Calculated properties

GGA-PBEsol gives Ba2OTe in P4/nmm (-1% biaxial strain in the (001) plane) a hole mass (harmonic mean over directions) of 0.495 m_e, a median energy of the optical transitions of 5.183 eV, an energy relative to the unstrained cell of 2.184 meV/atom and a mean in-plane stress, positive in tension of -1.088 GPa.

r²SCAN+rVV10 predicts that monoclinic RuMnBr6 in C2/m ((010) biaxial strain, ε = -2.4%) has a density of states within about 0.2 eV of the Fermi level of 0.390 states/eV per atom, a spin polarisation near the Fermi level of -16.63 %, a largest spin moment on one atom of 4.347 μB, an energy relative to the unstrained cell of 7.174 meV/atom and a mean in-plane stress, positive in tension of -1.733 GPa.

MACE-MPA-0 (machine-learned potential) gives pre-perovskite TiPbO3 a volume of 15.4 Å³/atom. Measurements on it find a volume of 14.65 Å³/atom (293 K, diffraction).

PET-OMat-S (machine-learned potential) gives orthorhombic AlGaNSb in Pmc2_1 a volume of 18.8 Å³/atom.

EAM (force field) predicts that Au4Ag5 in I4/mmm has a lowest optical phonon at the zone centre (negative if imaginary) of 70.92 cm⁻¹.

GGA-PBEsol predicts that orthorhombic MnCu3O4 in Cmmm has an energy of formation of -0.79 eV/atom.

GGA-PBEsol predicts that cubic OsLaRa2O6 in Fm-3m ((001) biaxial strain, ε = +3%) has a net moment of 0.29 μB/atom.

mBEEF predicts that tetragonal Fe3RuTa4 in P4/mmm has a net moment of 0.50 μB/atom.